DFT results

r2SCAN+rVV10 run on CsGaS2 (I222) finished: atomic volume = 38.8 Å³/atom [experiment: CsGaS2 (C2/c): volume = 30.83 Å³/atom (diffraction)]
HSE run on layered alpha-LiAlO2 finished: magnetic moment per atom = 0.00 μ_B/atom
rev-vdW-DF2 run on CsRbO (R-3m, rhombohedral) finished: D_calc = 4.22 g cm⁻³, energy above the lowest-energy combination of other phases = 13 meV per atom
r2SCAN+rVV10 run on CaMn2N2 (I4/mmm) finished: formation energy = -0.65 eV per atom
r²SCAN run on CaLuAlO4 (P4/nmm) finished: formation energy = -3.44 eV per atom
r2SCAN+rVV10 run on NiNbSe3 (P21/m, monoclinic) finished: atomic volume = 20.8 Å³/atom
r2SCAN+rVV10 run on TlMn3AlO8 (R-3m, rhombohedral) finished: G = 36 GPa, modulus of elasticity = 93 GPa
r2SCAN+U run on LiV2O4 spinel, element: Li finished: average voltage V_ave on Li uptake = 2.41 V